Simulation summary

CuAgCl2 (space group P3m1), under biaxial strain of +1.2% in the (0001) plane by MACE-MPA-0+D3(BJ) (machine-learned potential) => lowest q = 0 optical phonon frequency ν_opt (minus sign if imaginary) 20.40 cm-1
AlMoTiC (space group P-6m2) by PET-OMAD-S (machine-learned potential) => incompressibility 158 GPa
Ga4TeSe2S (space group P3m1), P3m1 configuration, 0% heteroatomic pairs by PBE0@PBE => calculated electronic band gap 1.68 eV
CuInBr2I2 (space group P2/m) by MACE-MPA-0+D3(BJ) (machine-learned potential) => heat of formation -0.74 eV atom⁻¹
anti-CdI2-type Ti2O by r2SCAN+rVV10 => calculated electronic band gap 0.00 eV
PbSn2SeTe2 (space group P3m1) by PET-OMat-S (machine-learned potential) => incompressibility 29 GPa
Zr2HfN3 (space group I4/mmm), uniaxially strained by +1.6% along [001] by PBE => DOS near EF (about ±0.2 eV) 0.308 states/eV per atom
Hg3SSeTe (space group Imm2) by PBE => ρ 9.265 g/cm^3, mean nearest-neighbour distance 2.813 angstrom, lattice parameter a 4.075 angstrom, b-axis lattice constant 5.942 angstrom, c 12.44 angstrom, Hg-site bond length averaged over the 6 nearest neighbours 2.931 angstrom
orthorhombic BeSiN2 by r2SCAN => direction-averaged hole mass mh (harmonic mean) 0.818 m_e
zinc-blende GaN, pressure: 4 GPa by PBE (remark: without LO-TO splitting) => highest phonon wavenumber at q = 0 (without LO–TO splitting) 531 cm-1 [experimental value: GaN (F-43m) at ambient pressure: highest zone-centre phonon 552 cm⁻¹]
TaZr2N3 (space group P-3m1) by PBE => ρ 9.644 g/cm^3, mean nearest-neighbour distance 2.250 angstrom, lattice parameter a 3.206 angstrom, c 7.844 angstrom, Ta-site bond length averaged over the 6 nearest neighbours 2.216 angstrom
RbKNiF5 (space group Cmcm) by PBE+U => heat of formation -2.52 eV atom⁻¹
AuLi (space group I41/amd) by SCAN => calculated electronic band gap 0.00 eV
Mn4ScNaAs4 (space group C2/m), under biaxial strain of +2% in the (010) plane by PBE => total magnetic moment per atom 0.77 μ_B/atom
BiAsN2F2, ultrathin sheet by HSE06+D3(BJ) => calculated electronic band gap 3.50 eV
Tl3Co (space group P42/mnm) by PBEsol => heat of formation 0.22 eV atom⁻¹
W4S5Te3 (space group Pm), at 1 GPa by LDA (remark: doubtful: the gap is so narrow that the bands may be inverted) => me* 0.42 m_e
HfTiCN (space group R3m), +1.5% [1-100]/[0001] shear strain by WC => calculated electronic band gap 0.00 eV
Pd4Ni2Ge2Si (space group Pm) by PBEsol (remark: doubtful: it includes the strain energy of another functional's geometry) => heat of formation -0.53 eV atom⁻¹
Mn7MgO12 (space group R-3) by r2SCAN => largest atomic spin magnetic moment 3.890 μB
ZnHg2MgTe4 (space group Pmm2) by SevenNet-0 (machine-learned potential) => heat of formation -0.43 eV atom⁻¹
AlSc3Y2N6 (space group P3m1) by SevenNet-l3i5 (machine-learned potential) => lowest q = 0 optical phonon frequency ν_opt (minus sign if imaginary) 85.01 cm-1
Zn2HgCd3S6 (space group Cm), uniaxially strained by +2.4% along [100] by r2SCAN => me* 0.15 m_e
PbCdPCl (space group P3m1) by rev-vdW-DF2 => mean atomic volume 25.3 Å³/atom
WMoTeSe3 (space group P1), -1% uniaxial strain along [001] by r2SCAN+rVV10 => longest Se–X distance (X = first-shell neighbor) 2.542 angstrom, average strain perpendicular to the loading direction 0.222 %
PdCo4Fe5 (space group P4/mmm), under biaxial strain of +1% in the (001) plane by PBEsol => DOS near EF (about ±0.2 eV) 0.778 states/eV per atom, electron spin polarization in an energy window around EF -65.08 %, largest atomic spin magnetic moment 2.853 μB, energy relative to the unstrained structure 1.405 meV/atom, average in-plane stress (σxx + σyy)/2 (tensile > 0) 2.157 GPa
ordered Sc0.25Al0.75N (space group P-43m), pressure: 4 GPa by PBEsol => calculated electronic band gap 3.17 eV
ZrNBr, ultrathin sheet, in-plane strain: +1%, biaxial by PBEsol => calculated smallest direct gap 1.687 eV
AlN (space group Fm-3m) by PBE => εs 18.7 [experimental value: AlN (phase not stated): static permittivity 8.5 (ceramic, solid-phase sintered)]
Al4Cu (space group Ccce) by PET-OMat-S (machine-learned potential) (remark: without LO-TO splitting) => highest phonon wavenumber at q = 0 (without LO–TO splitting) 318 cm-1
rutile-type ZnF2 by GLLB-SC => calculated electronic band gap 6.63 eV [experimental value: band gap 7.0 eV]
TlGaSSe (space group P3m1) by TPSS => calculated electronic band gap 0.26 eV